Within MACE-MPA-0 (machine-learned potential), Mn3AuN (P-4m2) (+1.5% biaxial strain in the (110) plane) (remark: doubtful) is found to have a strain energy of 4.367 meV per atom and a mean in-plane stress σ∥ (positive = tensile) of 3.642 GPa.

Within HSE06, B3 BeSe (under biaxial strain of -1% in the (111) plane) is found to have a computed Eg^dir of 5.516 eV, a direction-averaged hole mass mh (harmonic mean) of 0.353 m₀, a strain energy of 2.263 meV per atom and a mean in-plane stress σ∥ (positive = tensile) of -2.058 GPa. Measurements on unstrained BeSe (zincblende, F-43m) find a smallest direct gap of 5.5 eV (direct gap at zone centre).

C2H3P (Cmc2_1) was studied in LDA, where its computed bandgap equals 2.8 eV.

Within r2SCAN, CoPbS2 (P4/nmm) is found to have a magnetic moment of 0.4 μB/atom.

Within PBEsol+DMFT, Co2Cu2Ni (P-1) (P-1 order with 61% unlike pairs) is found to have a computed bandgap of 0.0 eV.

Pd2PtMg (P4/mmm) was studied in PBEsol, where its ΘD (elastic) equals 304.6 K.

Within r2SCAN, V2MgO5 (Cmcm) (at 6 GPa) is found to have an a-axis lattice constant of 3.644 Å, a unit cell dimension b of 9.779 Å, a length of lattice vector c of 10.78 Å, a calculated density of 3.565 g/cm³, an average nearest-neighbor distance of 1.788 Å and a shortest center-to-vertex distance in the Mg coordination polyhedron of 1.983 Å. When V2MgO5 (Cmcm) is measured, a = 3.692 Å (X-ray diffraction, on the paper's own axes).

GaIn5NAs5 (Cm) (at 6 GPa) was studied in r2SCAN, where its a-axis lattice constant equals 20.83 Å, its unit cell dimension b equals 4.023 Å, its length of lattice vector c equals 7.041 Å, its calculated density equals 6.173 g/cm³, its average nearest-neighbor distance equals 2.369 Å and its shortest center-to-vertex distance in the In coordination polyhedron equals 2.187 Å.

Nb2Rh2InSb (I-42d) was studied in MS2, where its computed bandgap equals 0.5 eV.

Within r2SCAN, AlCuRu (Imma) (+0.5% [001] uniaxial strain) is found to have a magnetic moment of 0.3 μB/atom.

Yb4Sb2O (I4/mmm) was studied in r2SCAN, where its V/N equals 24 Å³ per atom.

α-MoNiO4 (under biaxial strain of +1.6% in the (001) plane) was studied in r2SCAN (remark: doubtful), where its average electron effective mass equals 1.87 m₀.

Within PBEsol, NiZrGe (P4/nmm) is found to have a near-Fermi-level density of states (DOS, window half-width ≈ 0.2 eV) of 0.516 states/eV per atom.

Within SG4, Hg2SiSe4 (I-42m) (remark: doubtful) is found to have a direction-averaged hole mass mh (harmonic mean) of 0.222 m₀.

Within r2SCAN, Au2B (Pnnm) (at 4 GPa) is found to have a computed bandgap of 0.0 eV.

Within r2SCAN, Bi3In2Sb (P-6m2) (-1.5% [0001] uniaxial strain) (remark: doubtful: the k-mesh, or the interpolation on it, may be too coarse) is found to have a near-Fermi-level density of states (DOS, window half-width ≈ 0.2 eV) of 0.508 states/eV per atom, a strain energy of 1.804 meV per atom and a longitudinal stress in uniaxial tension (+) or compression (−) of -1.229 GPa.

Within r2SCAN, Ni6Hf2B (Fm-3m) is found to have a computed bandgap of 0.0 eV.

C5H8F4N2O (C2/c) was studied in rVV10 (remark: doubtful), where its average electron effective mass equals 3.18 m₀.

VK2FCl4 (P4/mmm) was studied in r2SCAN, where its reflectance (589 nm) equals 7.580 %, its optical constant n at 589 nm equals 1.758, its optical extinction coefficient at a wavelength of 589 nm equals 0.040, its optical constant n at 193 nm equals 1.654 and its optical extinction coefficient at a wavelength of 193 nm equals 0.485.

ordered W0.5Mo0.5Se0.75Te1.25 (Cm) was studied in B3PW91, where its computed bandgap equals 1.7 eV.

Te3Se4 (C2/m) (at 3 GPa) was studied in r2SCAN+D3(BJ), where its near-Fermi-level density of states (DOS, window half-width ≈ 0.2 eV) equals 0.158 states/eV per atom.

Al3Ni2Cr (P4/mmm) (under biaxial strain of -2% in the (001) plane) was studied in r2SCAN (remark: not the ground state), where its strain perpendicular to the (001) plane equals 2.889 %.

La3MgN (Pmmm) (under biaxial strain of -3% in the (010) plane) was studied in HSE12s, where its near-Fermi-level density of states (DOS, window half-width ≈ 0.2 eV) equals 0.891 states/eV per atom, its strain energy equals 11.50 meV per atom and its mean in-plane stress σ∥ (positive = tensile) equals -2.149 GPa.

AlRhPtRu (F-43m) (lattice fixed to that of RuPtNiAl) was studied in AM05 (remark: doubtful: the average over energy may be far from the value at the Fermi level itself, and can even change the other way), where its near-Fermi-level density of states (DOS, window half-width ≈ 0.2 eV) equals 1.350 states/eV per atom.

CoRu4WMo2 (C2/m) (at 5 GPa) was studied in r2SCAN, where its V/N equals 14 Å³ per atom.

Ni5Fe3 (R-3m) was studied in PET-OMat-S (machine-learned potential), where its formation energy equals 0.0 eV per atom.

MoCdN2 (P6_3mc) (-1% [0001] uniaxial strain) was studied in PBEsol, where its V/N equals 12 Å³ per atom.

Within PBEsol, Cs4TiVF10 (C2/m) is found to have a magnetic moment of 0.2 μB/atom.

CoPt2TiGe2 (P-6m2) (at 3 GPa) was studied in PBEsol, where its a-axis lattice constant equals 4.286 Å, its length of lattice vector c equals 5.276 Å, its calculated density equals 12.71 g/cm³, its average nearest-neighbor distance equals 2.527 Å, its shortest center-to-vertex distance in the Co coordination polyhedron equals 2.475 Å and its maximum first-shell Co–neighbour separation r_max equals 2.803 Å.

ordered Li0.5K0.5PbCl3 (R3) was studied in HSE06, where its computed Eg^dir equals 4.487 eV and its median optical transition energy equals 7.550 eV.

AuInO2 (R-3m) was studied in PBEsol, where its near-Fermi-level density of states (DOS, window half-width ≈ 0.4 eV) equals 0.182 states/eV per atom.

Be4NaSb3 (R-3m) was studied in SevenNet-l3i5 (machine-learned potential), where its formation energy equals 0.1 eV per atom.